Computed values

orthorhombic Ce$_2$PdPt$_5$Al$_4$ [Cmmm, orthorhombic] by HSE → spin polarisation of the electronic states near the Fermi level 3.54 %, maximum site-projected spin moment 1.000 μ_B
KNaLiAg3P2 [R3m], on the lattice of KNaLiAu3P2 by r²SCAN → median photon energy of the optical transitions 3.120 eV
hcp Fe by r²SCAN → density of states N(E) averaged over approximately E$_F$ ± 0.2 eV 1.163 states/eV per atom, average electron speed at the Fermi level 3.712 10⁵ m/s, Voigt–Reuss–Hill shear modulus 198.0 GPa, Young's modulus (Voigt–Reuss–Hill average) 492.6 GPa, second-order elastic constant C$_{11}$ 588.3 GPa, second-order elastic constant C$_{12}$ 195.3 GPa; vs lab value: Fe (Im-3m): shear modulus = 81.6 GPa (293 K), Young's modulus = 197 GPa (refined iron)
trigonal HfZrVS$_6$ [P312, trigonal] by sX-LDA → magnetization M 0.22 Bohr magnetons per atom
PSF3 [Pmn21], at 8 GPa by vdW-DF-cx → CBM effective mass 1.16 m_e
Mn2AgSnS4 [I-42m] by vdW-DF-C09 (remark: doubtful: it includes the strain energy of another functional's geometry) → formation energy per atom -0.48 eV atom⁻¹
tetragonal Sn$_4$Ta$_4$TeSe$_3$ [I4mm, tetragonal] by HSE06+D3(BJ) → calculated electronic band gap 0.00 eV
hexagonal LuCu$_2$Al$_3$ [P6/mmm, hexagonal] by r²SCAN → density of states N(E) averaged over approximately E$_F$ ± 0.2 eV 0.238 states/eV per atom
NbMo5 [Cmmm] by HSE → mean atomic volume 15.8 Å³ per atom
hexagonal Ba$_4$Rh$_2$AuZn [P-6m2, hexagonal] by r2SCAN+rVV10 → formation energy per atom -0.35 eV atom⁻¹
tetragonal SrNiGa$_3$ [I4mm, tetragonal] by PET-OMat-S (machine-learned potential) → second-order elastic constant C$_{44}$ 30.90 GPa, ν (Hill average) 0.306, longitudinal wave velocity of the polycrystalline aggregate 4.040 km/s, transverse wave speed c$_T$ in a polycrystalline solid 2.135 km/s, Debye temperature from elastic wave velocities 263.1 K
AlN, +3% shear strain between [1-100] and [11-20] by GGA-PBEsol (remark: doubtful: the result may have an error that comes from the set-up or the analysis) → direction-averaged hole mass m$_h$ (harmonic mean) 0.689 m_e
ZrSiS4 [I41/a] by SevenNet-l3i5 (machine-learned potential) → lowest zone-center optical phonon frequency (negative if imaginary) 82.32 cm⁻¹
tetragonal CaSi$_4$O$_4$ [I4$_1$/amd, tetragonal] by BEEF-vdW → formation energy per atom -1.28 eV atom⁻¹
monoclinic NiPtAg$_4$Cu$_{10}$ [Pm, monoclinic], -1.5% uniaxial strain along [001] by r²SCAN → d$_{max}$ from Ag to its first coordination shell 2.874 Å, average transverse strain 0.461 %
Zn5S3Se2 [R3m], -1.5% uniaxial strain along [0001] by r²SCAN → mean atomic volume 20.6 Å³ per atom
hexagonal HfN [P6$_3$/mmc, hexagonal], started as P63/mmc by MACE-MPA-0 (machine-learned potential) → formation energy per atom -1.78 eV atom⁻¹; vs lab value: HfN (Fm-3m): formation enthalpy = -368.84 kJ/mol (298 K)
β-WC by WC → mean atomic volume 10.3 Å³ per atom; vs lab value: WC (P-6m2): volume = 10.32 Å³/atom (diffraction)
orthorhombic TiNb$_3$Ga$_4$ [Pmm2, orthorhombic], +1% biaxial strain in the (001) plane by r2SCAN+SOC → density of states N(E) averaged over approximately E$_F$ ± 0.2 eV 0.402 states/eV per atom
langasite-type La$_3$Ga$_5$SnO$_{14}$ by r2SCANh → calculated smallest valence-to-conduction band gap at the same k-point 5.071 eV; vs lab value: band gap = 4.6 eV (langasite family)
tetragonal CrPd$_9$Ag$_2$ [P4/mmm, tetragonal], spins alternating (001) planes by MVS (remark: doubtful) → magnetization M 0.00 Bohr magnetons per atom
monoclinic La$_6$P$_2$SbAs$_3$ [Cm, monoclinic], on the lattice of Y6P2SbAs3 by GGA-PBEsol → density of states N(E) averaged over approximately E$_F$ ± 0.4 eV 0.238 states/eV per atom
tetragonal Ca$_2$Cu$_2$ZnO$_2$S$_2$ [I4/mmm, tetragonal], +3% biaxial strain in the (100) plane by GGA-PBEsol → mean atomic volume 14.8 Å³ per atom
monoclinic Sn$_5$Se$_6$ [C2/m, monoclinic] by r²SCAN → mean atomic volume 27.7 Å³ per atom
monoclinic Ca$_2$MnSbO$_6$ [C2/m, monoclinic], +2.4% shear strain between [001] and [010] by GGA-PBEsol (remark: not the ground state) → calculated electronic band gap 0.23 eV
tetragonal WCuNi$_6$ [P4/mmm, tetragonal] by HSE → mean atomic volume 11.2 Å³ per atom
hexagonal LaZnSb [P6$_3$/mmc, hexagonal] by GGA-PBEsol → mean atomic volume 24.9 Å³ per atom
h-WO$_3$ [P6/mmm, hexagonal], -1% biaxial strain in the (11-20) plane by HSE → calculated smallest valence-to-conduction band gap at the same k-point 2.502 eV, E$_{strained}$ − E$_{unstrained}$ 5.530 meV per atom, mean in-plane stress σ$_∥$ (positive = tensile) -5.704 GPa; vs lab value: unstrained WO3 (P21/c): smallest direct gap = 3.5 eV (direct optical gap, photoelectrochemical)
trigonal TiCo$_2$PtSi$_5$ [P3m1, trigonal] by r²SCAN → density of states N(E) averaged over approximately E$_F$ ± 0.2 eV 0.426 states/eV per atom
cubic CaLaGa$_4$ [F-43m, cubic] by HSE → formation energy per atom -0.53 eV atom⁻¹
monoclinic WTaMoNi$_5$ [Cm, monoclinic] by r²SCAN → mean atomic volume 12.6 Å³ per atom
hexagonal Ag$_3$InSn$_2$ [P6/mmm, hexagonal] by MACE-MPA-0 (machine-learned potential) → formation energy per atom 0.05 eV atom⁻¹